Calculated properties

## Tl<sub>5</sub>BiTe<sub>4</sub>(110) surface [C2/m], 8.8 Å thick layer
r²SCAN results
ionization potential: 4.67 eV

## MgCu<sub>5</sub>(10-10) surface [R32], 6.5 Å thick layer
r²SCAN results
mean distance to the nearest neighbour: 2.455 Å
distance between the film's outermost nuclei: 5.665 Å
shortest distance between two atoms: 2.391 Å

## MnFe<sub>5</sub>Ni [I4mm]
MACE-MPA-0 (machine-learned potential) results
volume: 11.4 Å³/atom

## PbI<sub>2</sub> (lead diiodide) [P3m1], two-dimensional structure, thickness of 3 layers
rVV10 results
cleavage energy: 0.26 J/m2

## Ru2ZnAl3 [P4/mmm]
r²SCAN results
lattice constant a: 3.104 Å
lattice constant c: 8.499 Å
density: 7.066 g/cm³
mean distance to the nearest neighbour: 2.566 Å
shortest distance between two atoms: 2.518 Å

## TaN (tantalum mononitride) [I4<sub>1</sub>md]
HSE06 results
calculated band gap: 1.01 eV
experiment: TaN (ε, hexagonal, P-62m): band gap 0 eV (a metal, no gap)

## Heusler FeCo<sub>2</sub>Ge
mBEEF results
remark: doubtful
spin polarisation near the Fermi level: -3.92 %

## Cu<sub>3</sub>Sn [P6<sub>3</sub>/mmc], Fe-on-Sn substitution, 1/6 substitution
r²SCAN results
density of states within about 0.4 eV of the Fermi level: 0.308 states/eV per atom
spin polarisation near the Fermi level: -14.21 %
net spin moment of the cell: 3.234 μB
largest spin moment on one atom: 3.209 μB

## ordered Ge<sub>0.75</sub>Si<sub>0.25</sub> [Pm], Sn-on-Ge substitution (site 3 of 12), 1/24 substitution
r²SCAN results
lattice constant a: 6.893 Å
lattice constant b: 3.979 Å
lattice constant c: 13.06 Å
mean distance from the doped site to its 4 nearest neighbours: 2.550 Å
change in volume per atom: 1.597 %

## WMo3S2Te6 [Cm]
HSE06 results
calculated widest gap near the Fermi level: 0.931 eV
calculated gap between filled and empty levels: 0.931 eV

## La<sub>2</sub>MoO<sub>6</sub> [I4<sub>1</sub>/acd], Na-on-Mo substitution, 1/4 substitution
WC results
net spin moment of the cell: 5 μB
largest spin moment on one atom: 0.879 μB

## Cu<sub>3</sub>NiTe<sub>4</sub> [P-43m], Sb-on-Te substitution, 1/16 substitution
GGA-PBEsol results
lattice constant a: 5.619 Å
mean distance from the doped site to its 4 nearest neighbours: 2.531 Å
change in volume per atom: -0.758 %

## VPt<sub>7</sub> [I4/mmm]
PBEsol+DMFT results
largest lasting moment of a d shell in the paramagnet: 0.715 μB
largest instantaneous moment of a d shell: 1.964 μB
mass enhancement of the quasiparticles: 1.209

## Ta<sub>2</sub>Al(001) surface [I4<sub>1</sub>/amd], 19.4 Å thick layer
GGA-PBEsol results
surface energy: 2.30 J/m2

## tetragonal strontium titanium oxide [I4/mcm]
GW (G0W0 from HSE06) results
calculated band gap: 3.74 eV
experiment: band gap 3.25 eV (perovskite, single crystal, 8 K, time-gated photoluminescence)

## IrPdNi2Si2 [P4mm, No. 99], neutral Pd-on-Ir antisite defect (Pd_Ir), 24-atom simulation cell
mTASK results
density of states within about 0.4 eV of the Fermi level: 0.274 states/eV per atom

## V2Ru3 [I4/mmm], neutral V vacancy, 25-atom cell, V-rich
optB88-vdW results
remark: doubtful: it includes the strain energy of another functional's geometry
formation energy: 1.50 eV

## NbRu5Si4 [P4/mmm], (110) surface, 8.2 Å film
PET-OMAD-S (machine-learned potential) results
surface energy: 2.15 J/m2

## Ag<sub>2</sub>SnSe<sub>2</sub>Te [Cm], P-on-Te substitution, 1/6 substitution
HSE06 results
remark: doubtful: it includes the strain energy of another functional's geometry
substitution energy: 1.27 eV

## H-phase Ti<sub>2</sub>AlN
HSE06 results
density of states within about 0.4 eV of the Fermi level: 0.336 states/eV per atom

## Ag<sub>2</sub>TlAsS<sub>4</sub>(010) surface [I222], 13.6 Å thick layer
SCAN+rVV10 results
remark: doubtful: the cells may differ in a second way, such as a distortion that only some of them made, so their differences needn't come from the stated change
electron affinity: 4.26 eV

## LaPd<sub>4</sub>Ge<sub>2</sub>(001) surface [P4<sub>2</sub>/mnm], 3.9 Å thick layer
r²SCAN results
work function: 4.03 eV

## Pt8PdCu2 [C2/m]
EAM (force field) results
shear modulus (Hill average): 70.17 GPa
Young's modulus (Hill average): 193.5 GPa
Poisson's ratio (Hill average): 0.379
longitudinal speed of sound in a polycrystal: 4.346 km/s
transverse speed of sound in a polycrystal: 1.919 km/s
elastic Debye temperature: 266.2 K

## delafossite silver indium oxide, Y-on-In substitution, 1/7 substitution
r2SCAN+D3(BJ)-ATM results
substitution energy: -4.67 eV

## ordered Hf<sub>0.75</sub>Ti<sub>0.25</sub>Se<sub>2</sub> [R-3m], neutral O interstitial, 24-atom supercell
vdW-DF-cx results
calculated gap between filled and empty levels: 0.185 eV

## Ti<sub>7</sub>AgC<sub>8</sub> [P4/mmm], well-separated dopants
PET-MAD-S 1.6 (machine-learned potential) results
interaction energy of the pair (negative for attraction): -0.430 eV

## BaCrP<sub>2</sub>O<sub>7</sub> [P-1]
N12 results
largest spin moment on one atom: 3.635 μB

## Mn2FeNiGe2 [Amm2]
r²SCAN results
magnetic moment: 1.45 μB/atom

## BaNiRuGe2 [I-4m2]
GGA-PBEsol results
bulk modulus: 72 GPa

## Pd2Ag5 [C2/c], (001) surface, 3.7 Å film
HSE06 results
density of states within about 0.2 eV of the Fermi level: 0.336 states/eV per atom

## Ga<sub>2</sub>Al<sub>4</sub>As<sub>3</sub>Sb<sub>3</sub> [Pm], neutral Al-on-As antisite defect (site 1 of 3), 24-atom supercell
r²SCAN results
mean outward shift of the defect site's first shell of neighbours: 0.034 Å
largest shift of a host atom: 0.146 Å

## Zr<sub>2</sub>Ta<sub>2</sub>WC<sub>5</sub> [C2/m], Hf-on-Zr substitution, 1/6 substitution
r²SCAN results
lattice constant a: 5.545 Å
lattice constant b: 3.201 Å
lattice constant c: 13.17 Å
mean distance from the doped site to its 6 nearest neighbours: 2.298 Å
change in volume per atom: -0.276 %